{"compound": "Fe3NiI4Br4", "system": "2D form", "method": "GGA-PBEsol", "net spin moment [μB/atom]": 1.2}
{"compound": "FePtNi2", "space_group": "Pmmm, No. 47", "system": "(110)-oriented surface, film thickness 8.4 Å", "method": "DFT-LDA", "net spin moment [μB/atom]": 1.1}
{"compound": "Mn2V2O7", "space_group": "C2/m", "method": "GGA-PBEsol", "net spin moment [μB/atom]": 0.9}
{"compound": "VFe2Co", "space_group": "P4/mmm, No. 123", "system": "(110)-oriented surface, film thickness 4.0 Å", "method": "GGA-PBEsol", "remark": "doubtful", "net spin moment [μB/atom]": 1.2}
{"compound": "NiFe", "space_group": "Pmma, No. 51", "system": "(001)-oriented surface, film thickness 17.2 Å", "method": "GGA-PBEsol", "net spin moment [μB/atom]": 1.6}
{"compound": "B20 manganese monosilicide", "system": "(001)-oriented surface, film thickness 11.2 Å", "method": "GGA-PBEsol", "net spin moment [μB/atom]": 0.7}
{"compound": "CsNiCl3", "space_group": "P63/mmc", "system": "(11-20) surface, 7.1 Å film", "method": "GGA-PBEsol", "net spin moment [μB/atom]": 0.4}
{"compound": "Ce2PAs", "space_group": "R-3m", "system": "(11-20) surface, 4.1 Å film", "method": "GGA-PBEsol", "net spin moment [μB/atom]": 0.5}
{"compound": "CoFe", "space_group": "P21/m", "system": "(010) surface, 8.0 Å film", "method": "GGA-PBEsol", "net spin moment [μB/atom]": 2.3}
{"compound": "Co2PtCu", "space_group": "Pmmm, No. 47", "system": "(110)-oriented surface, film thickness 6.3 Å", "method": "GGA-PBEsol", "net spin moment [μB/atom]": 1.0}
{"compound": "L10 FePd", "space_group": "P4/mmm", "system": "(110) surface, 5.7 Å film", "method": "AM05", "net spin moment [μB/atom]": 1.7}
{"compound": "Co4Pt2Ni", "space_group": "C2/m, No. 12", "system": "(100)-oriented surface, film thickness 8.5 Å", "method": "optB88-vdW", "net spin moment [μB/atom]": 1.2}
{"compound": "CrPtTe4", "space_group": "P-3m1", "method": "GGA-PBE", "net spin moment [μB/atom]": 0.5}
{"compound": "quaternary Heusler MnFeCoSi", "method": "GGA-PBE", "net spin moment [μB/atom]": 1.0, "experimental value": "saturation moment per atom 1.025 μB (5 K, SQUID magnetometry)"}
{"compound": "tetragonal Mn2As", "space_group": "P4/nmm", "system": "(001) surface, 6.3 Å film", "method": "GGA-PBEsol", "net spin moment [μB/atom]": 1.8}
{"compound": "Au", "system": "(111) film, about 12 Å thick, with Ni for the outermost Au", "method": "r²SCAN", "net spin moment [μB/atom]": 0.3}
{"compound": "β-manganese monoboride", "system": "(001)-oriented surface, film thickness 4.1 Å", "method": "GGA-PBEsol", "remark": "doubtful", "net spin moment [μB/atom]": 0.5}
{"compound": "Hf3VO8", "space_group": "C222, No. 21", "method": "r²SCAN", "net spin moment [μB/atom]": 0.1}
{"compound": "Fe2CoMn", "space_group": "P4/mmm, No. 123", "system": "(110)-oriented surface, film thickness 7.8 Å", "method": "GGA-PBE", "net spin moment [μB/atom]": 2.1}
{"compound": "nickel (Ni)", "space_group": "Fm-3m, No. 225", "method": "r²SCAN", "net spin moment [μB/atom]": 0.7, "experimental value": "saturation moment per atom 0.616 μB (fcc, ground state, T = 0)"}
{"compound": "Fe4Ni", "space_group": "I4/mmm, No. 139", "method": "GGA-PBEsol", "net spin moment [μB/atom]": 2.3, "experimental value": "Fe0.8Ni0.2 (alloy): saturation moment per atom 2.22 μB"}
{"compound": "Pt2Ni3", "space_group": "C2/m, No. 12", "method": "GGA-PBEsol", "net spin moment [μB/atom]": 0.5}
{"compound": "chromium(II) fluoride (CrF2)", "space_group": "P2_1/c, No. 14", "system": "(010)-oriented surface, film thickness 4.6 Å", "method": "HSE", "net spin moment [μB/atom]": 1.3}
{"compound": "La2NiS4", "space_group": "I4/mmm, No. 139", "method": "HSE03", "net spin moment [μB/atom]": 0.1}